Simulation summary

* TiSnO4 (I-4m2): GW (G0W0@r2SCAN) calculated lowest direct bandgap 4.547 eV
* Sr2TaNO3 (Immm): RS-DDH calculated lowest direct bandgap 1.830 eV
* SbAs7O12 (P1): TASK calculated lowest direct bandgap 3.788 eV
* LiLuCl4 (I41/a), +2.4% biaxial strain in the (100) plane, other dimensions held: r2SCAN calculated lowest direct bandgap 5.330 eV
* MgZnO2 (I-42d), biaxially strained by +1.5% in the (001) plane, cell otherwise fixed: LAK calculated lowest direct bandgap 2.638 eV [lab value: MgZnO2 (alloy, P63mc): band gap 4.5 eV (film)]
* ZrGeSiN4 (Imma), under biaxial strain of +1% in the (001) plane: HSE06 calculated lowest direct bandgap 1.650 eV
* Ac2SiCl2 (P-3m1): SCAN0 calculated lowest direct bandgap 1.873 eV
* Rb2K2AuBr2Cl (P2/m), +3.6% biaxial strain in the (001) plane: revPBE0 calculated lowest direct bandgap 4.630 eV